1. titanium nickel germanide TiNiGe [P6̄2m], at 20 GPa: r²SCAN a-axis lattice constant 6.013 Å, unit-cell parameter c 3.587 Å, density ρ 7.949 g/cm³, nearest-neighbor distance averaged over all atoms 2.385 Å, shortest Ni nearest-neighbour distance 2.305 Å, longest Ni bond length in the first coordination shell 2.851 Å [expt.: TiNiGe (NiTiSi type, Pnma) at ambient pressure: density 7.11 g/cm³ (293 K, X-ray density, X-ray diffraction)]
2. CdBi2 [P-3m1]: GGA-PBEsol lowest zone-center optical phonon frequency (negative if imaginary) 41.63 cm^-1
3. ScPS₂ [C2/c]: r²SCAN volume 19.9 Å³ per atom
4. LiCa2AgCl6 [R3], -1% biaxial strain in the (0001) plane: optPBE-vdW strain-induced change in total energy 0.806 meV/atom, mean biaxial stress (tension positive) -0.411 GPa
5. BaP₂O₄H₄ [Ccce], -1% uniaxial strain along [001]: rev-vdW-DF2 volume 13.2 Å³ per atom [expt.: unstrained BaP2O4H4 (Ccce): volume 13.64 Å³/atom (296 K, diffraction)]
6. strontium platinum fluoride SrPtF₆ [Fm3̄m]: SevenNet-0 (machine-learned potential) volume 20.9 Å³ per atom
7. LiH₃N₃C₃O₃Cl [R3m]: GGA-PBEsol B_0 27 GPa
8. CrB-type MnB, +1% biaxial strain in the (001) plane: r²SCAN net magnetic moment μ 1.08 μB/atom [expt.: unstrained MnB (Cmcm): saturation moment per atom 0.77 μB (10 K, vibrating-sample magnetometry)]
9. La₅As₄Bi [I4/mmm]: r²SCAN volume 31.2 Å³ per atom
10. titanium yttrium nitride Ti₆Y₂N [P3̄m1]: PBEsol+DMFT calculated band gap 0.00 eV
11. La-Pt compound LaPt₅ [P6/mmm]: r²SCAN heat of formation -0.84 eV per atom
12. manganese platinum silicide MnPt₇Si₂ [I4/mmm], -2% uniaxial strain along [001]: GGA-PBEsol a-axis lattice constant 3.958 Å, unit-cell parameter c 19.07 Å, density ρ 16.42 g/cm³, nearest-neighbor distance averaged over all atoms 2.494 Å, shortest Mn nearest-neighbour distance 2.762 Å, longest Mn bond length in the first coordination shell 2.799 Å
13. 2H-SnS₂: r2SCAN0 calculated smallest valence-to-conduction band gap at the same k-point 3.758 eV [expt.: smallest direct gap 2.88 eV (CdI2 type, single crystal, forbidden direct transitions, optical absorption)]
14. stannite Cu₂CdGeTe₄, +2% uniaxial strain along [001]: GAM calculated band gap 0.00 eV
15. Cd₂MnPN₄ [Amm2], on the lattice of Zn2MnPN4: HSE06 largest atomic spin magnetic moment 3.345 μ_B
16. InSbS₂ [P4/mmm]: GAM (remark: without LO-TO splitting) highest optical phonon frequency at Γ 195 cm^-1